compound, symmetry, system, experiment, theory, remark, result
RuRh, I41/amd, -, -, PBEsol, -, E_f 0.05 eV atom⁻¹
WGeSi, F222, -, -, SevenNet-l3i5 (machine-learned potential), doubtful: it relaxed to a cell whose proportions differ from the given one's by over 8%, E_f -0.09 eV atom⁻¹
ScBiO3, "R3c, No. 161", -, ScBiO3 (C2): volume = 13.73 Å³/atom (diffraction), r2SCAN, -, atomic volume 13.8 A^3/atom
15R-ZnS, -, "(0001) biaxial strain, ε∥ = +1.6%, ε⊥ = 0", -, r2SCAN, -, strain energy per atom 5.654 meV/atom; average in-plane stress (tensile positive) 2.794 GPa
GaCd2AgS4, "I-42m, No. 121", -, -, MACE-MPA-0 (machine-learned potential), -, E_f -0.59 eV atom⁻¹
wurtzite BeO, "P63mc, No. 186", +1% isotropic strain within the (10-10) plane, "unstrained BeO (P63mc): thermal conductivity = 250 W/(m K) (substrate), thermal conductivity = 370 W/(m K) (300 K); unstrained BeO (bromellite, P63mc): thermal conductivity = 370 W/(m K) (in the basal plane)", PET-OMAD-S+D3(BJ) (machine-learned potential), -, isotropic average of the lattice thermal conductivity tensor at 300 K 350.1 W/m·K; lattice thermal conductivity κ⊥ (normal to c) at 300 K 354.1 W/m·K; lattice thermal conductivity in the c direction at 300 K 341.9 W/m·K; directionally averaged lattice thermal conductivity at 300 K without isotope scattering 357.3 W/m·K
IrTi3, "Immm, No. 71", -, -, PBEsol, -, bulk modulus B0 174 GPa
SnCdCs2I6, "Fm-3m, No. 225", -, -, WC, -, calculated band gap 0.50 eV